In$_5$N$_2$P$_2$Sb (R3m) by BEEF-vdW → calculated energy band gap 0.00 eV
ordered Cd$_{0.8}$Hg$_{0.2}$S$_{0.8}$Te$_{0.2}$ (Cm) by HSE06 → calculated energy band gap 1.00 eV
chalcopyrite AgInTe$_2$, +1% biaxial strain in the (100) plane by HSE06 → calculated energy band gap 0.98 eV [experiment: unstrained AgInTe2 (I-42d): band gap = 1.03 eV]
Pb$_4$MnSe$_2$Te$_3$ (I4mm), +2.4% biaxial strain in the (001) plane, other dimensions held by r²SCAN (remark: not the ground state) → calculated energy band gap 0.70 eV
O (P4$_1$2$_1$2), at 2 GPa by LC-ωPBE → calculated energy band gap 9.26 eV
ZnIn$_3$AsSe$_4$ (P1), P1 order with 44% unlike pairs by HSE06 → calculated energy band gap 1.66 eV
Fe$_3$Co$_3$Pd$_2$ (P4mm), at 6 GPa by r²SCAN → calculated energy band gap 0.00 eV
CsInBiH (P3m1), +2% biaxial strain in the (0001) plane by vdW-DF-cx (remark: doubtful) → calculated energy band gap 0.00 eV
AgTe2O5 (C2/c), +1.6% biaxial strain in the (001) plane by EV93 → calculated energy band gap 0.00 eV
ordered Ta$_{2.5}$Nb$_{1.5}$N$_3$ (C2/m) by HSE06 → calculated energy band gap 0.00 eV
Mg$_3$Cu$_2$Zn$_2$P$_4$ (P$\bar{3}$m1), -2.4% uniaxial strain along [11-20], other dimensions held by MVS → calculated energy band gap 0.00 eV
Hg3ZnSe4 (Amm2), +1.5% biaxial strain in the (100) plane by LDA → calculated energy band gap 0.00 eV
MnP-type PdSi (Pnma), +2.25% uniaxial strain along [010] by HSE06 → calculated energy band gap 0.00 eV [experiment: unstrained PdSi (B31, Pnma): band gap = 0 eV (a metal, no gap)]
Cd5Ir6Al (Immm) by HISS → calculated energy band gap 0.00 eV
PbRuO$_3$ (P2$_1$/m), at 6 GPa by r2SCANh → calculated energy band gap 0.89 eV
NiPt$_2$AgAl$_4$ (Pmmm) by r²SCAN → calculated energy band gap 0.00 eV